{"compound": "W5Mo7", "space_group": "P2/m", "system": "+1% biaxial strain in the (001) plane", "method": "GGA-PBEsol", "computed band gap [eV]": 0.00}
{"compound": "FeNi5", "space_group": "P4/mmm", "system": "+3% biaxial strain in the (001) plane", "method": "HSEsol", "computed band gap [eV]": 0.00}
{"compound": "CuAu-ordered Ga2PAs", "space_group": "P-4m2", "system": "+2% biaxial strain in the (001) plane, other dimensions held", "method": "DFT-LDA", "computed band gap [eV]": 0.80, "expt.": "unstrained Ga2PAs (alloy, F-43m): band gap 2.0 eV (300 K)"}
{"compound": "TiMo2Ru3", "space_group": "P-6m2", "method": "r²SCAN", "computed band gap [eV]": 0.00}